Simulation summary

- monoclinic Cd3HgZn2Te6 (Cm): DFT (r2SCAN) average distance from the Te site to its 4 nearest neighbors 2.780 Å
- cubic NbC: DFT (PBEsol) formation energy per atom -0.64 eV atom⁻¹ [experimental value: formation enthalpy -140.6 kJ/mol (fcc, 298 K)]
- rhombohedral IrNi3Si8 (R-3m), +2.4% biaxial strain parallel to (0001), zero out-of-plane strain: PET-MAD-S 1.6 (machine-learned potential) strain-induced change in total energy 13.91 meV/atom, half-trace of the in-plane stress tensor (compression negative) 6.876 GPa
- cubic Au (Fm-3m): DFT (LDA) crystallographic density Dx 19.76 g/cm^3, ⟨dNN⟩ 2.861 Å, cell parameter a 4.046 Å, average distance from the Au site to its 12 nearest neighbors 2.861 Å [experimental value: density 19.29 g/cm³ (fcc, 293 K), a = 4.078 Å (fcc)]
- Mg2PCl (R3m): PBE+D3 incompressibility 33 GPa
- ε-NbN: DFT (r2SCAN) DOS within ~0.2 eV of EF 0.622 states/eV per atom
- orthorhombic CdHgZnTe3 (Imm2), +3% biaxial strain parallel to (001), zero out-of-plane strain: DFT (PBEsol) (remark: doubtful: the gap is so narrow that the bands may be crossed or inverted) calculated band-gap energy 0.13 eV
- rock-salt NaH: MACE-MPA-0 (machine-learned potential) (remark: without LO-TO splitting) top zone-centre optical mode 495 cm^-1 [experimental value: highest zone-centre phonon 500.3 cm⁻¹ (powder, zone-centre TO phonon)]
- monoclinic ordered GaTe0.25Se0.25S0.5 (Pm): DFT (LDA) speed of sound (shear waves, polycrystal) 1.505 km/s, elastic-constant Debye temperature TD 172.8 K
- rhombohedral ordered In1.5Ga0.5O3 (R3): HSE06@PBE calculated band-gap energy 2.97 eV
- α-PbO2-type GeO2: MACE-MPA-0 (machine-learned potential) cell volume per atom 9.6 Å3/atom [experimental value: GeO2 (P42/mnm): volume 9.21 Å³/atom (diffraction)]
- hexagonal CoTe (P63/mmc): DFT (r2SCAN) DOS within ~0.2 eV of EF 0.705 states/eV per atom, mean magnitude of the group velocity on the Fermi surface 3.569 10⁵ m/s
- hexagonal Ti3B2Si (P63/mmc), under biaxial strain of -1.6% in the (0001) plane: DFT (PBE) cell parameter a 3.097 Å, unit cell dimension c 18.66 Å, crystallographic density Dx 4.142 g/cm^3, ⟨dNN⟩ 2.288 Å, minimum first-shell distance around Si 2.707 Å, longest center-to-vertex distance in the Si coordination polyhedron 2.707 Å
- high-temperature clinoenstatite (MgSiO3) (C2/c), uniaxial strain ε = +1% along [010]: DFT (PBEsol) longest center-to-vertex distance in the Mg coordination polyhedron 2.306 Å, average lateral strain -0.262 %
- hexagonal BaLi2 (P6/mmm): PET-OMat-S (machine-learned potential) formation energy per atom 0.06 eV atom⁻¹
- NbS2Cl2, sheet: rSCAN ionization potential (IP) 5.99 eV